First-principles data

Crystal; Symmetry; System; lab value; Functional; Remark; Result
CmNiSnH2; P63/mmc; -; -; r2SCAN; -; strain at the best simple match to Co(0001) that keeps its symmetry 1.5 %
Sc2CBr; P63/mmc; -; -; r2SCAN; -; formation energy -1.19 eV/atom
F3Fe; R32; -; F3Fe (D0_12, R-3c): density = 3.52 g/cm³; r2SCAN+U; -; "density 3.90 g/cm³; energy above competing phases 12 meV/atom"
K2NiF4-type La2NiO4; -; -; -; r2SCAN; -; net magnetic moment 0.00 μB/atom
scacchite (Cl2Mn); -; -; -; r2SCAN+U+rVV10; -; calculated least direct gap 4.03 eV
BeMn; Pm-3m; compare: mixture; -; PBEsol against the same mixture; -; energy in PBEsol above the mixture of its competing phases 141 meV per atom
Co5Fe2Li3Se10; P-4m2; -; -; r2SCAN; -; "largest atomic moment 3.52 μB; magnetisation 0.00 T; size of the spin polarisation at Fermi level 0.0 %; lead of parallel spins over the best other order -229 meV per magnetic atom"
La2Mn2O3Se2; I4/mmm; -; ordered moment = 4.5 μB (tetragonal layered, for Mn, neutron powder diffraction); HSE06; -; "largest atomic moment 4.02 μB; magnetisation 0.00 T; lead of parallel spins over the best other order -142 meV per magnetic atom"
Cl6MnMo2; P42/mmc; -; -; r2SCAN+U; -; volume 25.1 Å³/atom
Co5Si2; P-3m1; -; -; r2SCAN; -; "strain at the best match to Si(111) that keeps its symmetry 0.5 %; smallest cell that fits Si(111) within 2% 13 Å²; strain at the best simple match to Si(111) that keeps its symmetry 0.5 %; strain at the best simple match to Si(111) 0.5 %"
wurtzite MnO; -; -; -; r2SCAN+U; -; net magnetic moment 0.00 μB/atom
SrZn(CO3)2; P-421m; -; -; r2SCAN; -; formation energy -1.96 eV/atom
BNi6Sc2; Fm-3m; -; -; r2SCAN; the magnetic order is undecided; net magnetic moment 0.09 μB/atom
MoMnP; Pnma; -; -; r2SCAN; -; "largest atomic moment 2.31 μB; magnetisation 0.00 T; size of the spin polarisation at Fermi level 0.0 %; lead of parallel spins over the best other order -78 meV per magnetic atom"
LiNbO3-type FeO3Sc; -; -; -; r2SCAN+U; -; net magnetic moment 0.00 μB/atom
BCo4Mn2Si; P4/mmm; -; -; r2SCAN; -; calculated band gap 0.00 eV
BrNSc2; P63/mmc; -; -; r2SCAN; -; "density 4.77 g/cm³; energy above competing phases 130 meV/atom; cohesive energy 5.19 eV/atom; states at Fermi level 0.27 per eV per atom"
cubic perovskite Cl3MnTl; Pm-3m; -; -; r2SCAN+U; -; volume 25.4 Å³/atom
AlBa2F7; P42/m; -; -; PBE; -; "density 4.08 g/cm³; energy above competing phases 25 meV/atom; cohesive energy 5.29 eV/atom"
CaF4Sr; I41/amd; -; -; r2SCAN; -; formation energy -4.23 eV/atom
LaMn2Si2; I4/mmm; -; -; r2SCAN; -; formation energy -0.63 eV/atom
MnNiZn; P4mm; -; -; PBE; -; net magnetic moment 0.00 μB/atom
Ir2Mn5PtTe2; P4/nmm; -; -; r2SCAN; -; "strain at the best match to Fe(001) that keeps its symmetry 1.3 %; smallest cell that fits Fe(001) within 2% 16 Å²; strain at the best simple match to Fe(001) 1.3 %"
Ba2Mn3O8Y; P4/mmm; -; -; r2SCAN; -; "density 6.18 g/cm³; energy above competing phases 14 meV/atom; cohesive energy 5.64 eV/atom; states at Fermi level 0.12 per eV per atom"